{"formula": "Ni3Al4", "sg": "C2/m", "xc": "vdW-DF-cx", "cell volume per atom [Å3/atom]": 14}
{"formula": "Li2Zn", "sg": "R3m, #160", "xc": "PBE+D4", "cell volume per atom [Å3/atom]": 16}
{"formula": "berndtite (SnS2)", "sg": "P-3m1, #164", "xc": "PBE+D3(BJ)", "cell volume per atom [Å3/atom]": 23}
{"formula": "FeCuCo2Mn2Ni2", "sg": "P4mm, #99", "xc": "PET-OMat-S (machine-learned potential)", "cell volume per atom [Å3/atom]": 12}
{"formula": "BaNi2PAs", "sg": "I4mm, #107", "xc": "GGA-PBEsol", "cell volume per atom [Å3/atom]": 19}
{"formula": "InBP2", "sg": "R3m, #160", "xc": "GGA-PBE", "cell volume per atom [Å3/atom]": 18}
{"formula": "HfTi2SiO8", "sg": "C222, #21", "xc": "GGA-PBE", "cell volume per atom [Å3/atom]": 12}
{"formula": "luzonite-type InGa3As4", "xc": "PET-OMat-S (machine-learned potential)", "cell volume per atom [Å3/atom]": 25}
{"formula": "RbAlF4", "sg": "P4/mbm, #127", "xc": "PET-MAD-S 1.6 (machine-learned potential)", "cell volume per atom [Å3/atom]": 14, "lab value": "volume = 13.74 Å³/atom (diffraction)"}
{"formula": "Ru2PSb", "sg": "Pmn2_1, #31", "xc": "MACE-MPA-0 (machine-learned potential)", "cell volume per atom [Å3/atom]": 16}
{"formula": "TaNbV2O10", "sg": "Pm, #6", "xc": "r2SCAN meta-GGA", "cell volume per atom [Å3/atom]": 15}
{"formula": "HfSn2S5Se", "sg": "Cm", "xc": "PBE+D3(BJ)", "cell volume per atom [Å3/atom]": 23}